Simulation summary

- Nd2Br5 [P2_1/m]: r2SCAN+rVV10 (remark: 4f levels left out) computed electronic band gap 0.58 eV
- NaBiTe2 [R-3m]: DFT-HSE06 computed electronic band gap 1.59 eV
- PmTm3S6 [P2_1/m]: DFT-HSE06 (remark: 4f levels left out) computed electronic band gap 1.81 eV
- Tl2CaNiF6 [Fm-3m]: DFT-HSE06 computed electronic band gap 5.23 eV
- CeMn(AsO4)2 [I-4m2]: DFT-HSE06 computed electronic band gap 2.74 eV
- K7Nb(SO4)6 [R-3]: DFT-HSE06 computed electronic band gap 4.50 eV
- Co2Ti3P6TeO24 [R3]: DFT-HSE06 computed electronic band gap 1.72 eV
- Cu3In [I4/mmm]: DFT-r2SCAN computed electronic band gap 0.00 eV
- YbCo(OH)2Cl2 [Pm]: DFT-HSE06 computed electronic band gap 0.00 eV
- Y6MnBi2 [P-62m]: r2SCAN+rVV10 computed electronic band gap 0.00 eV
- BaAg2Bi2O6 [C2/m]: DFT-HSE06 computed electronic band gap 0.00 eV
- WSb3(PO4)6 [R3]: r2SCAN+U computed electronic band gap 0.49 eV
- Nb5Pt3O [P6_3/mcm]: DFT-r2SCAN computed electronic band gap 0.00 eV; vs measured: band gap 0 eV (a metal, no gap)
- TlNi2IrO6 [R3]: DFT-HSE06 computed electronic band gap 0.00 eV
- Sr2Pd4AlSn3 [P-4m2]: DFT-r2SCAN computed electronic band gap 0.00 eV
- C6H18AsCl2NSi2 [P-1]: r2SCAN+rVV10 computed electronic band gap 3.93 eV
- LiSrB9O15 [R3c]: DFT-HSE06 computed electronic band gap 7.46 eV
- MnSn2(BO3)2 [C2/m]: DFT-HSE06 computed electronic band gap 2.67 eV
- strontium hafnate [R-3c]: DFT-HSE06 computed electronic band gap 5.77 eV; vs measured: SrHfO3 (cubic perovskite, Pm-3m): band gap 6.1 eV
- NbNiTe2 [P2_1/c]: DFT-HSE06 computed electronic band gap 0.00 eV
- HoSe2 [P4/nmm]: DFT-HSE06 (remark: 4f levels left out) computed electronic band gap 0.00 eV
- Li2MnI5 [Cm]: DFT-HSE06 computed electronic band gap 0.58 eV
- Mg2Sn2As3P [C2]: GW (G₀W₀@r2SCAN) computed electronic band gap 1.67 eV
- Y2HgOsO8 [Cmmm]: DFT-HSE06 computed electronic band gap 1.34 eV